Calculated properties

- Th₂Tl intermetallic (I4/mcm): SevenNet-l3i5 (machine-learned potential) ΔH_f -0.1 eV atom⁻¹
- Pd₄SiGe₃ (Pm): PET-OMat-S (machine-learned potential) cell volume per atom 16 Å³/atom
- gallium aluminum phosphide GaAlP₂ (P4̄m2), +1% biaxial strain in the (001) plane: PBE cell volume per atom 21 Å³/atom
- FeB-type TiSi (Pnma): LDA electronic density of states near the Fermi level (within about 0.2 eV) 0.318 states/eV per atom
- PtFeNi₆ intermetallic (Fm3̄m), -0.75% biaxial strain in the (001) plane: EAM (force field) cell volume per atom 11 Å³/atom
- tungsten molybdenum nitride WMo₅N₆ (C2/m): PBEsol minimum first-shell distance around W 2.147 Å, longest W–X distance (X = first-shell neighbor) 2.151 Å
- calcium tin bismuth nitride Ca₆SnBiN₂ (Fm3̄m): PBEsol ΔH_f -1.0 eV atom⁻¹
- VMo3N2 (C2/m): PBE electronic density of states near the Fermi level (within about 0.4 eV) 0.589 states/eV per atom
- ZrW₂Mo intermetallic (P2/m): PBE frequency of the lowest Γ-point optical mode (negative values denote imaginary frequencies) 131.7 cm-1
- Zr₂N₂O (I4/mmm): LDA calculated E_g^dir 1.875 eV
- yttrium scandium oxide YScO₃ (P6₃/mmc), +1.5% biaxial strain in the (0001) plane: PBE CBM effective mass 0.96 m0
- iron aluminum oxide Fe₃AlO₆ (R3): r2SCAN+rVV10 total magnetic moment per atom 0.5 Bohr magnetons per atom
- Si₂GeSn (P3m1), +3% uniaxial strain along [11-20], other dimensions held: LDA avg. NN distance r_NN 2.440 Å, minimum first-shell distance around Ge 2.382 Å, longest Ge–X distance (X = first-shell neighbor) 2.647 Å
- elpasolite Cs₂LiLaCl₆: PET-MAD-S 1.6 (machine-learned potential) cell volume per atom 31 Å³/atom
- nickel boride Ni₄B₃ (C2/c): PET-OMat-S (machine-learned potential) cell volume per atom 8 Å³/atom; vs experimental value: volume 8.52 Å³/atom (diffraction)
- Bi₃SbTe₆, isolated sheet, +2.4% biaxial strain in its plane: HSE06 E_vac − E_CBM 4.6 eV
- aluminum zinc oxide Al₂ZnO₄ (R3m): PBE ΔH_f -2.5 eV atom⁻¹; vs experimental value: Al2ZnO4 (cubic, Fd-3m): formation enthalpy -2067 kJ/mol, or -3.06 eV/atom
- fcc Ag: MACE-MPA-0 (machine-learned potential) G_H 26.25 GPa, aggregate Young's modulus Y (VRH) 71.20 GPa, elastic modulus C11 100.4 GPa, elastic modulus C12 73.58 GPa, elastic modulus C44 41.02 GPa; vs experimental value: shear modulus 30.3 GPa (fcc), Young's modulus 82.7 GPa (293 K, isotropic aggregate), C11 122 GPa (fcc), C12 93.4 GPa (fcc, 298 K), C44 46 GPa (fcc, single crystal)
- titanium oxide TiO₂ (I4/m): PBEsol ΔH_f -3.1 eV atom⁻¹; vs experimental value: TiO2 (phase not stated): formation enthalpy -3.247 eV/atom
- Li5Mn2Ni5O12 (C2): PBE+U ΔH_f -1.7 eV atom⁻¹
- GeSi3 (Cm), -1% biaxial strain in the (001) plane: GFN1-xTB (tight binding) strain energy 2.459 meV/atom, mean in-plane stress σ_∥ (positive = tensile) -1.776 GPa
- Mg₂GeSiO₆ (R3), R3 order with 100% unlike pairs: MACE-MPA-0 (machine-learned potential) total energy with respect to the R3 configuration with 25% unlike-atom pairs 104.2 meV/atom
- CsCl-type LuAg: MACE-MPA-0 (machine-learned potential) (remark: without LO-TO splitting) maximum zone-center phonon frequency (no LO-TO splitting) 91 cm-1
- HfPtSe4 (P2/m), +1% biaxial strain in the (100) plane: PBE+D3(BJ) lattice parameter a 5.839 Å, b-axis lattice constant 3.778 Å, c lattice constant 6.162 Å, crystal density 8.428 g/cm^3, avg. NN distance r_NN 2.578 Å, minimum first-shell distance around Se 2.550 Å
- InGaNBi (P3m1): r2SCAN+rVV10 electronic density of states near the Fermi level (within about 0.2 eV) 0.187 states/eV per atom, avg. Fermi velocity v_F 10.28 10⁵ m/s
- orthorhombic YCrO₃, spins ferromagnetic: LAK total magnetic moment per atom 0.6 Bohr magnetons per atom
- InAl₃PAs₃ (Cm): HSE06@PBE calculated electronic band gap 2.0 eV
- D022 NbAl₃: PBE cell volume per atom 16 Å³/atom
- Ba₃CdSb₂O₉ (P3̄m1): SevenNet-0 (machine-learned potential) G_H 59.30 GPa, aggregate Young's modulus Y (VRH) 151.3 GPa, elastic modulus C11 195.5 GPa, elastic modulus C12 70.45 GPa, elastic modulus C13 70.29 GPa, elastic modulus C33 197.3 GPa
- InAlAsSb (Pmm2), on the lattice of GaAlAsSb: PBE avg. NN distance r_NN 2.528 Å, average distance from the In site to its 4 nearest neighbors 2.667 Å
- LaOCl, isolated sheet: PBEsol average in-plane Young's modulus of the sheet 93.52 N/m
- hafnium zirconium oxide HfZr₃O₈ (Amm2): PBE cell volume per atom 11 Å³/atom